When orthorhombic AlBAs2 in I212121 (-3% strain along [001], no Poisson relaxation) is calculated with LAK, the electron effective mass m* is 0.38 m_e. We ran DFT-PBEsol on trigonal Mg2SrCO in P3m1 (-2.4% (10-10) biaxial strain, out-of-plane dimension fixed) and found that its average nearest-neighbor distance is 2.282 Å, its distance from magnesium to the closest atom in its first coordination shell is 2.195 Å and its longest center-to-vertex distance in the Mg coordination polyhedron is 2.233 Å. When monoclinic NbGaO4 in C2/m (-0.75% (010) biaxial strain) is calculated with PET-OMat-S (machine-learned potential), the atomic volume is 12.9 Å3/atom. Measurements on unstrained NbGaO4 (C2) find a volume of 12.59 Å³/atom (diffraction). When monoclinic InAlScYN4 in Cm (under uniaxial strain of -2.4% in the [001] direction) is calculated with rSCAN, the electron effective mass m* is 0.46 m_e. When orthorhombic ordered LaAl1.5In0.5 in Pmm2 is calculated with DFT-PBEsol, the atomic volume is 24.4 Å3/atom. When tetragonal InAg in P4/mmm is calculated with DFT (LDA), the atomic volume is 19.1 Å3/atom. We ran DFT-PBE on orthorhombic HfSi in Cmcm and found that its ΔHf is -0.45 eV atom⁻¹. In the lab, HfSi (Pnma) shows a formation enthalpy of -34 kcal/mol (298 K, listed as formation energy). We ran PBE+D3 on Ag2IBr in P4/nmm and found that its atomic volume is 26.5 Å3/atom. When trigonal SnMgN2 in P3m1 is calculated with PET-OMat-S (machine-learned potential), the shear modulus (VRH average) is 59.54 GPa, the VRH Young's modulus is 151.6 GPa, the c11 is 207.9 GPa, the c12 is 81.25 GPa, the c13 is 57.63 GPa and the c33 is 194.0 GPa. When tetragonal Al3CuNi3Pt in P4mm is calculated with PET-OMat-S (machine-learned potential), the ΔHf is -0.58 eV atom⁻¹. We ran PBE+D3(BJ)-ATM on zinc-blende GaN (-1.2% (001) biaxial strain) and found that its static εr is 10.5. In the lab, unstrained GaN (zincblende, F-43m) shows a static permittivity of 9.3. We ran DFT-PBE on rhombohedral ordered ZnSn0.5Si0.5O3 in R3 (+2% (0001) biaxial strain) and found that its strain component in the direction normal to (0001) is -0.812 %. We ran DFT-PBEsol on In4GaAlP6 in Cm (+1.12% shear strain between [001] and [010]) and found that its computed E_gap is 0.94 eV. We ran MACE-MPA-0 (machine-learned potential) on monoclinic ordered Sn0.25Si0.25Ge0.5O2 in C2/m (C2/m-type order, 67% pairs of dissimilar atoms) and found that its atomic volume is 9.9 Å3/atom. We ran PW91 on monoclinic In3Sc2YN6 in C2/m (remark: doubtful) and found that its electron effective mass m* is 0.21 m_e. When orthorhombic Pb2CdAg5 in Pmm2 (in the unit cell of Ag5CdSn2) is calculated with DFT-PBEsol, the DOS near EF (about ±0.2 eV) is 0.272 states/eV per atom. When monoclinic BiTaSb2O10 in Pm is calculated with DFT-PBE (remark: doubtful), the DOS near EF (about ±0.4 eV) is 0.189 states/eV per atom. We ran PET-OMAD-S (machine-learned potential) on orthorhombic Nb3CaBa2O9 in Cmmm (under uniaxial strain of -2% in the [100] direction) and found that its atomic volume is 13.2 Å3/atom. When rhombohedral SrBaOS in R3m is calculated with SevenNet-l3i5+D3(BJ) (machine-learned potential), the c44 is 40.66 GPa, the isotropic Poisson ratio (VRH) is 0.272, the aggregate compressional wave velocity VP is 4.551 km s⁻¹, the polycrystalline transverse sound velocity is 2.547 km s⁻¹ and the Debye temperature from elastic constants is 293.0 K. When η2-CuAl (starting from the C2/m structure) is calculated with DFT-PBE, the atomic volume is 14.1 Å3/atom. Experimentally, it has a volume of 14.03 Å³/atom (diffraction). When trigonal ordered MoSSe0.5Te0.5 in P3m1 (+3% (0001) biaxial strain) is calculated with DFT (LDA), the atomic volume is 20.0 Å3/atom. We ran DFT-PBEsol on LiTaF3 in R-3 (on the lattice of LiVF3) and found that its average nearest-neighbor distance is 1.907 Å and its average nearest-neighbor distance at the 6-coordinate Ta site is 2.173 Å. We ran DFT-PBE on orthorhombic Ni8FePt7 in Fmmm and found that its ΔHf is -0.11 eV atom⁻¹. We ran GFN1-xTB (tight binding) on orthorhombic Mo3TaS6Se2 in Imm2 (under uniaxial strain of -2% in the [100] direction) and found that its DOS near EF (about ±0.4 eV) is 0.356 states/eV per atom.